{"compound": "2H-molybdenum ditelluride", "space_group": "P6_3/mmc", "system": "sheet, 1L", "method": "DFT-r2SCAN", "electron affinity [eV]": 3.78, "experiment": "MoTe2 (P63/mmc): electron affinity = 4.14 eV (film, 5.6 nm, UPS valence edge combined with the Tauc gap)"}
{"compound": "cubic LiCoSc2", "space_group": "Fm-3m", "system": "neutral point defect V_Sc, 32-atom simulation cell, with respect to the elemental phases", "method": "PET-OMat-S (machine-learned potential)", "formation energy [eV]": 1.72}
{"compound": "cubic W (tungsten)", "space_group": "Im-3m", "system": "(110) slab, film thickness 6.7 Å", "method": "DFT (LDA)", "remark": "doubtful: it includes the strain energy of another functional's geometry", "surface energy [J/m2]": 3.76, "experiment": "W (Im-3m): mean surface energy = 2.9 J/m² (crystal-vapour)"}
{"compound": "CrB", "space_group": "Cmcm", "system": "P substituting for B, 1 in 12", "method": "DFT-PBE", "remark": "doubtful: it includes the strain energy of another functional's geometry", "substitution energy [eV]": 1.63}
{"compound": "WSSe", "space_group": "R3m", "system": "sheet, 1 layer", "method": "PBE+D3(BJ)", "formation energy [eV/atom]": -0.63}
{"compound": "beta-Ag2Te", "space_group": "P21/c", "system": "(001) surface, 15.2 Å film", "method": "optB88-vdW", "remark": "doubtful: it includes the strain energy of another functional's geometry", "surface energy [J/m2]": 0.62}
{"compound": "Ga3AlAs4", "space_group": "Cm", "system": "Cd substituting for Al (site 1 of 2), 1 in 4", "method": "DFT (LDA)", "remark": "doubtful: it includes the strain energy of another functional's geometry", "substitution energy [eV]": 1.48}
{"compound": "cubic Ba2CaOsO6", "space_group": "Fm-3m", "method": "DFT-PBE", "density of states within about 0.2 eV of the Fermi level [states/eV per atom]": 0.471, "spin polarisation near the Fermi level [%]": 86.92, "largest spin moment on one atom [μB]": 0.841}
{"compound": "hexagonal LiY3S3TeSe", "space_group": "P-6", "method": "DFT-PBE", "remark": "doubtful", "mean electron effective mass [m_e]": 0.60}
{"compound": "monoclinic MgZn3O4", "space_group": "Cm", "system": "point defect Mn_Zn (site 3 of 3), site fraction 1/18", "method": "DFT-r2SCAN", "net spin moment of the cell [μB]": 5, "largest spin moment on one atom [μB]": 3.973}
{"compound": "hexagonal diplatinum silicide", "system": "(10-10) slab, film thickness 22.5 Å", "method": "DFT-PBEsol", "surface energy [J/m2]": 1.75}
{"compound": "tetragonal PbSnTe2", "space_group": "P4/mmm", "system": "(110) slab, film thickness 12.7 Å", "method": "DFT-HSE06", "calculated smallest direct gap [eV]": 1.104}
{"compound": "trigonal MgCdSe2", "space_group": "P3m1", "system": "(11-20) slab, film thickness 6.4 Å", "method": "HSE06@PBE", "ionization energy [eV]": 6.50}
{"compound": "tetragonal WMoN", "space_group": "I-4m2", "system": "neutral point defect V_N (next to 2 Mo and 4 W), cell size N_atoms = 30", "method": "DFT-r2SCAN", "density of states within about 0.4 eV of the Fermi level [states/eV per atom]": 0.544}
{"compound": "Heusler LiAg2Sn", "system": "point defect Hf_Sn, site fraction 1/8", "method": "DFT-PBEsol", "substitution energy [eV]": 1.74}
{"compound": "Ru3RhAl4", "space_group": "Im-3m", "system": "neutral Al-on-Rh antisite, 32-atom cell", "method": "rSCAN", "remark": "doubtful", "density of states within about 0.4 eV of the Fermi level [states/eV per atom]": 0.595}